Comparing methods with experiment: static dielectric constant

### perovskite-type RbNbO3 (Amm2)
| source | value | notes |
|---|---|---|
| DFT-HSE06 | 36.8 | calculated |
| expt. | 76 | powder, 200 K, dielectric measurement |

### Ba2LaNbO6 (C2/m)
| source | value | notes |
|---|---|---|
| DFT-PBEsol | 49.5 | calculated |
| DFT-r2SCAN | 47.5 | calculated |
| r2SCAN+D3(BJ)-ATM | 45.09 | calculated |
| expt. | 45 | Hakki-Coleman resonator |

### geikielite (MgTiO3) (R-3)
| source | value | notes |
|---|---|---|
| DFT-HSE06 | 18 | calculated |
| DFT-r2SCAN | 17.94 | calculated |
| DFT-PBEsol | 18.75 | calculated |
| expt. | 17 | ceramic, at 1 MHz |

### antifluorite Mg2Si
| source | value | notes |
|---|---|---|
| DFT-PBEsol | 23 | calculated |
| DFT-HSE06 | 20.4 | calculated |
| DFT-r2SCAN | 19.7 | calculated |
| expt. | 20 | 300 K, quoted from Madelung's handbook |
| expt. | 18.8 | - |

### sillimanite (Al2SiO5)
| source | value | notes |
|---|---|---|
| DFT-HSE06 | 7 | calculated |
| DFT-r2SCAN | 6.98 | calculated |
| expt. | 11 | sillimanite, 298 K |
| expt. | 9.29 | sillimanite |
| expt. | 9.3 | sillimanite |

### Ba3MnNb2O9 (P-3m1)
| source | value | notes |
|---|---|---|
| r2SCAN+U and HSE06 | 58 | calculated |
| expt. | 39 | perovskite, ceramic, at 9.3 GHz |
| expt. | 33.14 | polycrystal, 5 K, capacitance bridge |

### B1 MnO
| source | value | notes |
|---|---|---|
| r2SCAN+U and HSE06 | 20.7 | calculated |
| expt. | 20.75 | rocksalt, paramagnetic, single crystal, 300 K, far-infrared reflectivity |
| expt. | 18.1 | - |
| expt. | 18.8 | 298 K, IR reflectance |

### rock-salt EuSe (Fm-3m)
| source | value | notes |
|---|---|---|
| PBE0 | 12.8 | calculated |
| HSEsol | 13.2 | calculated |
| DFT-HSE06 | 13 | calculated |
| expt. | 9.5 | cubic |
| expt. | 9.4 | - |